Computed values

| crystal | space group | system | experimental value | theory | remark | result |
|---|---|---|---|---|---|---|
| cubic MnRhCoGe | No. 216 | - | - | PBEsol | - | volume 12.5 Å³/atom |
| tetragonal HfCoGe2 | No. 129 | - | - | SevenNet-0 (machine-learned potential) | - | elastic constant C44 44.54 GPa; Poisson's ratio (Hill average) 0.334; longitudinal speed of sound in a polycrystal 4.167 km/s; transverse speed of sound in a polycrystal 2.081 km/s; elastic Debye temperature 277.6 K |
| Ni3Sb2 | Ibam | +1% biaxial strain in the (001) plane | - | LDA | - | density of states within about 0.2 eV of the Fermi level 0.469 states/eV per atom |
| tetragonal Ti4CoCu | No. 123 | -1% biaxial strain in the (110) plane | - | SCAN+rVV10 | - | net moment 0.12 μB/atom |
| tetragonal trilithium niobate | No. 139 | - | Li3NbO4 (C2/m): volume 9.48 Å³/atom (300 K, diffraction) | PET-OMat-S (machine-learned potential) | - | volume 9.2 Å³/atom |
| monoclinic SrTiV2O8 | No. 12 | - | - | r2SCAN | - | volume 14.4 Å³/atom |
| hexagonal silicon(IV) oxide | No. 180 | -1.2% uniaxial strain along [0001] | unstrained SiO2 (P6222): volume 13.23 Å³/atom (diffraction) | non-SCC DFTB (tight binding) | - | volume 13.0 Å³/atom |
| triclinic SrAg2SnS3Se | No. 1 | - | - | r2SCAN | - | energy of formation -0.86 eV/atom |
| Mn2GaAl | P4/mmm | - | - | PBEsol | - | volume 12.3 Å³/atom |
| cubic silicon tetrahydride | No. 217 | -1.6% biaxial strain in the (111) plane | - | rVV10 | - | calculated smallest direct gap 6.571 eV |
| tetragonal C3H9In | No. 86 | at 3 GPa | - | r2SCAN+D3(BJ) | without LO-TO splitting | top optical phonon 3213 cm-1 |
| tetragonal Mn3Co4 | No. 107 | - | - | r2SCAN | - | spin polarisation near the Fermi level -39.22 %; largest spin moment on one atom 3.812 μB |